DFT results

Crystal & Symmetry & Method & Remark & Result & measured \\
\hline
ordered InGe$_{0.5}$Si$_{0.5}$Se & R3m & HSE06+D3 & - & theoretical least direct gap 1.14 eV; density 5.27 g/cm³ & - \\
Cs$_{3}$TaO$_{2}$(O$_{2}$)$_{2}$ & Fmm2 & HSE & - & theoretical least direct gap 5.14 eV; theoretical band gap with spin-orbit coupling 5.01 eV; density 5.02 g/cm³; energy above competing phases 100 meV/atom & - \\
InGeSe & R$\bar{3}$m & HSE & - & theoretical least direct gap 0.75 eV; theoretical band gap with spin-orbit coupling 0.72 eV & - \\
GaAl3N4 & P-43m & HSE & - & theoretical least direct gap 4.63 eV; theoretical band gap with spin-orbit coupling 4.62 eV & Al0.75Ga0.25N (alloy, wurtzite, P63mc): band gap 5.25 eV (film, 300 K, deep-UV photoluminescence); GaAl3N4 (alloy, P63mc): band gap 5.2 eV (film, doped, 295 K, photoluminescence) \\
LiHg$_{2}$GaS$_{4}$ & I$\bar{4}$2m & HSE06+D3 & - & theoretical least direct gap 2.09 eV; theoretical band gap with spin-orbit coupling 2.08 eV; density 5.75 g/cm³; energy above competing phases 8 meV/atom & - \\
Bi6CeO12 & P1 & r²SCANh & - & theoretical least direct gap 2.34 eV; theoretical band gap with spin-orbit coupling 2.18 eV; density 8.90 g/cm³; energy above competing phases 40 meV/atom & - \\
ordered BeSiAs$_{1.5}$P$_{0.5}$ & C2 & HSE & - & theoretical least direct gap 1.67 eV & - \\
AlAuLi2As2 & Pna2_1 & HSE & - & theoretical least direct gap 1.21 eV; density 5.94 g/cm³; energy above competing phases 48 meV/atom & - \\
NaAgSb$_{2}$ & C222$_{1}$ & HSE & - & theoretical least direct gap 1.00 eV; density 5.55 g/cm³; energy above competing phases -16 meV/atom & - \\
Ag$_{3}$PSe$_{4}$ & I$\bar{4}$2m & HSE & - & theoretical least direct gap 1.44 eV; density 5.46 g/cm³; energy above competing phases 14 meV/atom & - \\
NaAlSi$_{3}$As$_{2}$ & R3m & HSE & - & theoretical least direct gap 0.98 eV & - \\
ScHO & P6$_{3}$mc & r²SCAN+rVV10 & - & theoretical least direct gap 2.89 eV & - \\
silver metasilicate (Ag$_{2}$SiO$_{3}$) & P2$_{1}$/c & HSE & - & theoretical least direct gap 1.86 eV & - \\
NaGeTaO$_{5}$ & C2/c & HSE & - & theoretical least direct gap 5.16 eV; theoretical band gap with spin-orbit coupling 5.14 eV & - \\
orthorhombic lanthanum scandium oxide & Pnma & HSE & - & theoretical least direct gap 5.85 eV; theoretical band gap with spin-orbit coupling 5.82 eV & band gap 6.0 eV (onset of optical conductivity) \\
Ba$_{2}$Pd(PO$_{4}$)$_{2}$ & C2/m & HSE & - & theoretical least direct gap 3.60 eV; theoretical band gap with spin-orbit coupling 3.60 eV & - \\
CdBeS$_{2}$ & I$\bar{4}$2d & HSE & - & theoretical least direct gap 3.56 eV & - \\
Mn4Si7 & P-4c2 & HSE & - & theoretical least direct gap 1.36 eV & Mn4Si7 (P-4c2): smallest direct gap 0.9 eV (film, optical absorption) \\
NaLaAg$_{2}$(BO$_{3}$)$_{2}$ & P2$_{1}$/c & HSE & - & theoretical least direct gap 3.61 eV; density 5.19 g/cm³; energy above competing phases 56 meV/atom & - \\
ordered KIn$_{0.5}$Al$_{0.5}$Sn$_{2}$ & Cc & HSE & - & theoretical least direct gap 1.20 eV & - \\
ZnGaAsS & Pmm2 & HSE & - & theoretical least direct gap 1.22 eV & - \\
HoScS3 & Pnma & r²SCAN & 4f levels left out & theoretical least direct gap 2.25 eV & - \\
BiSbAsTe$_{3}$SI & R3m & HSE & - & theoretical least direct gap 0.85 eV & - \\
Na$_{2}$Pb$_{2}$Te$_{3}$ & R$\bar{3}$m & HSE & - & theoretical least direct gap 1.73 eV; theoretical band gap with spin-orbit coupling 0.95 eV & - \\